LiPr2IrO6 (P21/c): calculated and measured properties

### Volume
| source | value | notes |
|---|---|---|
| experiment | 12.08 Å³/atom | diffraction |
| DFT (PBE) | 12.53 Å³/atom | calculated |
| DFT (r2SCAN) | 12.17 Å³/atom | calculated |